Simulation summary

Within r²SCAN-L, Zn3HgTe4 (Pmm2, #25) is found to have a theoretical band-gap energy of 0.86 eV.
Pb3CdS3Se (Pmmm, #47) was studied in optB88-vdW (remark: doubtful: it includes the strain energy of another functional's geometry), where its ΔEf equals -0.64 eV per atom.
Zn5HgMg2Se8 (P3m1, #156) was studied in PBEsol, where its minimum optical phonon frequency ω_min at the Γ point (imaginary modes negative) equals 16.01 cm^-1.
MAX-phase Ti2CGe was studied in HSE06, where its density of states N(E) averaged over approximately EF ± 0.2 eV equals 0.286 states/eV per atom.
Within PBEsol, PbMgLi2Se3S (P1, #1) (remark: doubtful) is found to have an effective mass of electrons of 0.28 m_e.
Within PET-OMat-S (machine-learned potential), PbZnAs2 (R3m, #160) is found to have an incompressibility of 45 GPa.
AgKF6 (R-3m, #166) was studied in LDA, where its ΔEf equals -1.54 eV per atom.
Al2IrPt (I-4m2, #119) was studied in r²SCAN+rVV10, where its atomic volume equals 14.1 A^3/atom.
silver aluminium oxide (P63/mmc, #194) ([0001] axis strained by +3%, remaining dimensions unchanged) was studied in HSE06, where its theoretical lowest direct bandgap equals 3.494 eV.
InSbTe3 (R3m, #160) was studied in rVV10, where its atomic volume equals 33.3 A^3/atom.
Within PBEsol, Al2AgB6 (P6/mmm, #191) is found to have a ΔEf of 0.18 eV per atom.
CsKAuP (Ama2) (on the lattice of RbKAuP) was studied in r²SCAN (remark: doubtful), where its static k value equals 12.4.
RhPtYLa (Amm2, #38) was studied in PBEsol, where its bulk resistivity at room temperature equals 19.8 uOhm cm.
MgO (P42/mnm) (-0.5% uniaxial strain along [110]) was studied in r²SCAN (remark: doubtful: differences from other cells or methods may come from unequal k-meshes, smearings or other settings; without LO-TO splitting), where its ω_max(Γ) equals 635 cm^-1. Experiment gives unstrained MgO (rocksalt, Fm-3m) a highest zone-centre phonon of 396.5 cm⁻¹ (single crystal, 295 K, infrared reflectance).
Within PET-OMat-S+D3(BJ) (machine-learned potential), BiMg4AsN6 (Cm, #8) is found to have an atomic volume of 13.3 A^3/atom.
Within LDA, FeCoScGe2 (I-4m2, #119) ((001)-plane biaxial strain: -2.25%) is found to have a minimum optical phonon frequency ω_min at the Γ point (imaginary modes negative) of 143.4 cm^-1.